Computed values

DFT-PBE gives the PdTeSe(11-20) surface (#156) (d<sub>slab</sub> = 3.9 Å) an ionization energy of 4.26 eV. PBE0@PBE predicts that an ultrathin sheet of ordered In<sub>0.5</sub>Ga<sub>0.5</sub>Se (#156) (3L) (remark: doubtful) has an ionization energy of 5.79 eV. HSE06@PBE predicts that the ordered Sn<sub>0.25</sub>Si<sub>0.75</sub>(100) surface (#10) (H-passivated thin film, t = 5.7 Å) has an ionization energy of 5.21 eV. DFT-r2SCAN gives the (101) surface of SnSi2 (I41/amd) (4.0 Å film, hydrogen-capped) an ionization energy of 4.85 eV. DFT-PBEsol gives the (0001) surface of alpha-quartz GeO2 (P3221) (7.6 Å film) an ionization energy of 8.24 eV. DFT-PBEsol predicts that the α-magnesium hydride(001) surface (#136) (d<sub>slab</sub> = 9.0 Å) has an ionization energy of 5.41 eV. r2SCAN+rVV10 gives an ultrathin sheet of ordered SnS<sub>1.5</sub>Se<sub>0.5</sub> (#8) (2L) (remark: doubtful) an ionization energy of 6.77 eV. AM05 gives a (001)-cut slab of ZrGeO<sub>4</sub> (zirconium germanate) (about 10 Å thick, with sulfur in place of the outermost oxygen) an ionization energy of 5.74 eV. HSE06@PBE gives a (110)-cut slab of LiZnP (lithium zinc phosphide) (≈8-Å-thick layer) an ionization energy of 4.55 eV. DFT-PBE predicts that the alpha-PbO2-type tin dioxide(001) surface (d<sub>slab</sub> = 5.3 Å) has an ionization energy of 7.33 eV. In experiments on SnO2 (P42/mnm), the ionisation energy is 8.6 eV. DFT-PBEsol predicts that a (101) slab of Bi<sub>2</sub>O<sub>2</sub>Te (bismuth oxytelluride) (#139) (d<sub>slab</sub> = 7.6 Å) has an ionization energy of 4.13 eV. DFT (LDA) predicts that the In<sub>2</sub>AlAs<sub>3</sub>(100) surface (#119) (d<sub>slab</sub> = 6.3 Å) has an ionization energy of 5.21 eV. DFT-PBE predicts that the (11-20) surface of InAlP2 (R3m) (6.0 Å film) has an ionization energy of 5.34 eV. DFT-HSE06 gives the (110) surface of AlSb (F-43m) (10.9 Å film) an ionization energy of 5.28 eV. As measured, the (110) surface of AlSb (F-43m) has an ionisation energy of 5.22 eV ((110) face). DFT-PBE gives the (010) surface of Al5PAs3Sb (Imm2) (4.1 Å film) an ionization energy of 5.02 eV. DFT-PBEsol predicts that the (11-20) surface of wurtzite CuCl (P63mc) (3.7 Å film) has an ionization energy of 4.88 eV. PBEsol+D3(BJ) predicts that the Zn<sub>3</sub>GeO<sub>4</sub>(11-20) surface (#160) (d<sub>slab</sub> = 6.8 Å) has an ionization energy of 5.26 eV. DFT-PBE predicts that an ultrathin sheet of SbVC<sub>2</sub> (#160) (number of layers: 1) (remark: doubtful) has an ionization energy of 5.86 eV. PBE+D3(BJ) predicts that a sheet of alpha-MgCl2 (R-3m) (1 layer) has an ionization energy of 8.23 eV. PBE+D3(BJ)+SOC predicts that an ultrathin sheet of SnSSe (#164) (3L) (remark: doubtful) has an ionization energy of 6.22 eV. DFT-PBEsol predicts that the (11-20) surface of GaAlPSb (R3m) (8.2 Å film) has an ionization energy of 5.04 eV. RPBE gives the ordered Sn<sub>0.5</sub>Ge<sub>0.5</sub>(0001) surface (#166) (H-passivated thin film, t = 14.1 Å) an ionization energy of 4.38 eV. DFT (LDA) gives the ordered Ga<sub>0.5</sub>Al<sub>0.5</sub>N(11-20) surface (#160) (d<sub>slab</sub> = 9.5 Å) an ionization energy of 5.94 eV. DFT-PBE predicts that a (001) slab of BiAsO<sub>4</sub> (bismuth arsenate) (#88) (d<sub>slab</sub> = 11.9 Å) has an ionization energy of 7.29 eV. DFT (LDA) gives the m-zirconia(001) surface (d<sub>slab</sub> = 10.6 Å) (remark: doubtful: the cells may differ in a second way, such as a distortion that only some of them made, so their differences needn't come from the stated change) an ionization energy of 7.52 eV. optB88-vdW predicts that the (010) surface of YSc3InN5 (Imm2) (4.6 Å film) has an ionization energy of 3.97 eV. DFT-PBEsol gives Br substituting for I in a sheet of MgI2 (1 in 24) an ionization energy of 6.62 eV. DFT-PBEsol predicts that the Pb<sub>2</sub>SnS<sub>2</sub>Te(11-20) surface (#156) (d<sub>slab</sub> = 8.7 Å) has an ionization energy of 4.32 eV. HSE06@PBE predicts that an ultrathin sheet of GaSe (gallium selenide) has an ionization energy of 6.17 eV. optB88-vdW predicts that the rhombohedral BiAlO<sub>3</sub>(11-20) surface (d<sub>slab</sub> = 8.0 Å) has an ionization energy of 5.87 eV. HSE06@PBE gives the ilmenite-type lithium niobate(10-11) surface (d<sub>slab</sub> = 17.3 Å) an ionization energy of 8.60 eV. HSE03 predicts that the HfZrTi<sub>2</sub>O<sub>8</sub>(100) surface (#44) (d<sub>slab</sub> = 10.1 Å) has an ionization energy of 7.93 eV.